inyoite (CaB₃O₃(OH)₅·4H₂O) was studied in PBE, where its isotropic shear modulus equals 16.4 GPa, its isotropic Young's modulus equals 40.7 GPa, its isotropic Poisson's ratio equals 0.240, its elastic constant C11 equals 58.0 GPa, its elastic constant C12 equals 13.6 GPa and its elastic constant C13 equals 15.1 GPa. Bi1 O12 P3 Pb3 in Cc (geometry optimized with r2SCAN) was studied in G0W0 from r2SCAN, where its calculated least direct gap equals 6.07 eV. Within PBE, Na3AlF6 in P21/c is found to have a volume of 12.3 Å³ per atom. In experiments on it, the volume is 11.79 Å³/atom (295 K, diffraction). Within r2SCAN+U, ilmenite CoTiO₃ is found to have a volume of 10.3 Å³ per atom. In the lab, it shows a volume of 10.27 Å³/atom (diffraction). marcasite-type RuSb₂ was studied in r2SCAN0, where its calculated band gap equals 1.25 eV. Experimentally, it has a band gap of 0.3 eV (powder, 300 K, thermal activation of conductivity). LiCrGe2O6 in P21/c was studied in vdW-DF2, where its isotropic shear modulus equals 53.3 GPa, its isotropic Young's modulus equals 134 GPa, its isotropic Poisson's ratio equals 0.259, its elastic constant C11 equals 176 GPa, its elastic constant C12 equals 73.0 GPa and its elastic constant C13 equals 60.6 GPa. Fe1 K1 O2 in Pbca was studied in optB86b-vdW, where its calculated least direct gap equals 1.67 eV. rutile OsO₂ was studied in revPBE+D3, where its net magnetic moment equals 0.00 μB per atom. Within B3LYP, Cr3Si in Pm-3n is found to have a calculated least direct gap of 0.66 eV. triclinic CuWO₄ in P1̄ was studied in revPBE+D3, where its lattice constant a equals 4.726 Å, its lattice constant b equals 4.903 Å, its lattice constant c equals 5.925 Å, its cell angle α equals 87.82 degrees, its cell angle β equals 82.17 degrees and its cell angle γ equals 87.04 degrees. When CuWO4 (P-1) is measured, a = 4.71, b = 5.845, c = 4.888 Å (on the paper's own axes). Within optB86b-vdW, Cd1 Eu1 Ge1 S4 in Ama2 (remark: in its own antiferromagnetic order) is found to have a net magnetic moment of 0.00 μB per atom. Within revPBE, Be3Mn4Si3O12S in P-43n is found to have an elastic constant C33 of 153 GPa, an elastic constant C44 of 51.7 GPa and an elastic constant C66 of 51.7 GPa. corundum-type V₂O₃ in R3̄c was studied in PBE, where its lattice constant a equals 4.892 Å and its lattice constant c equals 14.284 Å. Experimentally, it has a = 4.952, c = 14.005 Å (corundum, 298 K). Within PBEsol, anglesite (PbSO₄) is found to have a volume of 13.2 Å³ per atom. Within vdW-DF3-opt2, schreibersite (Fe₃P) is found to have a formation energy of -0.37 eV per atom. As measured, it has a formation enthalpy of -40 kcal/mol, or -0.434 eV/atom (298 K). Within r2SCANh, Sr2YNbO6 in P21/c is found to have an electronic permittivity of 4.03. Ca1 I2 in P3̄m1 was studied in MS2, where its lattice constant a equals 4.522 Å and its lattice constant c equals 7.367 Å. In the lab, Ca1 I2 (P-3m1) shows a = 4.48, c = 6.96 Å (diffraction). Within BLYP, thiospinel ZnCr₂S₄ is found to have a bulk modulus of 76 GPa. Experimentally, it has a bulk modulus of 96 GPa (300 K, synchrotron powder XRD in a diamond anvil cell with helium). perite (PbBiO₂Cl) was studied in LDA, where its lattice constant a equals 5.548 Å, its lattice constant b equals 12.040 Å and its lattice constant c equals 5.508 Å. In the lab, it shows a = 5.627, b = 12.425, c = 5.575 Å (diffraction, on the paper's own axes). C4 K2 N4 Zn1 in Fd3̄m was studied in LAK, where its elastic constant C33 equals 30.7 GPa, its elastic constant C44 equals 0.7 GPa and its elastic constant C66 equals 0.7 GPa. chalcostibite CuSbS2 in Pnma was studied in revPBE+D3 (remark: the highest polar mode's), where its TO phonon at Γ equals 364 cm⁻¹. MnWO4 in P2/c was studied in rev-vdW-DF2, where its bulk modulus equals 132 GPa. Experiment gives it a bulk modulus of 131 GPa (single crystal, high-pressure single-crystal diffraction of Macavei and Schulz). YbP in Fm-3m was studied in BLYP, where its net magnetic moment equals 0.00 μB per atom. Within PBE, marcasite-type OsP2 in Pnnm is found to have a lattice constant a of 5.129 Å, a lattice constant b of 5.934 Å and a lattice constant c of 2.947 Å. Experimentally, it has a = 5.084, b = 5.874, c = 2.904 Å (single crystal, 120 K, single-crystal X-ray diffraction, on the paper's own axes).